Computed values

LaBi3O8 (space group No. 8), biaxially strained by +1.5% in the (100) plane by MACE-MPA-0 (machine-learned potential) -> volume 16 Å3/atom
BST 50/50 (space group No. 123), biaxially strained by +0.75% in the (100) plane by rigid-ion Morse (force field) -> volume 13 Å3/atom
Ag2As2SnS6 (space group P-3) by LDA (remark: doubtful: it relaxed to a cell whose proportions differ from the given one's by over 8%) -> volume 21 Å3/atom
CuPt-ordered In2PAs (space group R3m) by PBE -> volume 28 Å3/atom
CdZnSSe (space group No. 156) by PBEsol -> volume 23 Å3/atom
Al2Ga4P3As3 (space group No. 1), -3% uniaxial deformation along [010] by r²SCAN+D3(BJ)-ATM -> volume 21 Å3/atom
strontium aluminum niobate (space group No. 123) by r2SCAN -> volume 12 Å3/atom
Ag6SiWO8 (space group No. 146) by PBE -> volume 16 Å3/atom
VCl2I2 (space group No. 65) by rev-vdW-DF2 -> volume 28 Å3/atom
rhombohedral lanthanum oxide fluoride by PBEsol -> volume 16 Å3/atom; vs experiment: volume = 15.96 Å³/atom (diffraction)
Ta (space group Im-3m) by PBE -> volume 18 Å3/atom; vs experiment: volume = 18.01 Å³/atom (diffraction)
Ga3AlSbAs3 (space group No. 6) by GFN1-xTB (tight binding) -> volume 25 Å3/atom
InGa2AlSb4 (space group No. 8), at 6 GPa by PET-OMat-S (machine-learned potential) -> volume 28 Å3/atom
Nb3WO8 (space group No. 65), biaxially strained by +1.5% in the (100) plane by PBEsol -> volume 12 Å3/atom
Mg2TiSiO6 (space group No. 146), -3% uniaxial deformation along [1-100] by RPBE -> volume 10 Å3/atom
InGa3O6 (space group No. 8) by MACE-MPA-0+D3(BJ) (machine-learned potential) -> volume 12 Å3/atom
Pb2SnSe2Te (space group Immm) by MACE-MPA-0 (machine-learned potential) -> volume 31 Å3/atom
Nb3Bi (space group Pm-3n) by PBEsol -> volume 19 Å3/atom
PbSnZr2O6 (space group No. 160) by SevenNet-0 (machine-learned potential) -> volume 15 Å3/atom
LaAgAu (space group No. 187) by PET-OMat-S (machine-learned potential) -> volume 25 Å3/atom
Cu2GaAlO4 (space group No. 164) by SevenNet-l3i5+D3(BJ) (machine-learned potential) -> volume 11 Å3/atom
B2 AlPt (space group No. 221) by SevenNet-l3i5 (machine-learned potential) -> volume 15 Å3/atom
Ga3AlN3Sb (space group Pmm2) by PET-OMAD-S (machine-learned potential) -> volume 15 Å3/atom
VCo2PdSi2 (space group No. 11) by SevenNet-l3i5 (machine-learned potential) -> volume 12 Å3/atom
Pb2ScVO6 (space group No. 38) by RPBE -> volume 15 Å3/atom
Ga2CuIn (space group No. 123) by MACE-MPA-0 (machine-learned potential) (remark: doubtful: it relaxed to a cell whose proportions differ from the given one's by over 8%) -> volume 19 Å3/atom
HfZr3Se8 (space group No. 115), at 2 GPa by r2SCAN -> volume 23 Å3/atom
TaNbSb2O10 (space group No. 6), biaxially strained by -0.75% in the (100) plane by PBEsol -> volume 14 Å3/atom
AlGaAs2 (space group No. 123) by WC -> volume 19 Å3/atom
bismuth antimonide (space group No. 225) by PBE+D3(BJ) -> volume 32 Å3/atom
HfP2S6 (space group No. 43) by PBEsol -> volume 27 Å3/atom
NbWS2Se2 (space group No. 6), -1.5% uniaxial deformation along [010] by GFN1-xTB (tight binding) -> volume 17 Å3/atom